Simulation summary

Within HSE06@PBE, the (11-20) surface of Pb2SSe (space group P3m1) (5.0 Å film) is found to have a calculated bandgap of 2.3 eV. As measured, bulk PbS0.5Se0.5 (alloy, Fm-3m) has a band gap of 0.33 eV (300 K).
Within LDA, phosphorus replacing sulfur (next to 3 Mo) in MoTiS4 (space group P-6m2, #187) (on 1 of 16 sublattice sites) is found to have a mean density of states in a window of roughly ±0.4 eV centred on EF of 0.358 states/eV per atom.
Within PET-MAD-S 1.6 (machine-learned potential), the (001) face of nisbite (nickel diantimonide) (thickness t = 7.8 Å) is found to have an E_surf of 1.0 J/m^2.
The (110) surface of RbCl (space group Pm-3m) (8.2 Å film) was studied in PBE+D3(BJ), where its calculated bandgap equals 4.2 eV. When bulk RbCl (NaCl type, Fm-3m) is measured, the band gap is 8.2 eV.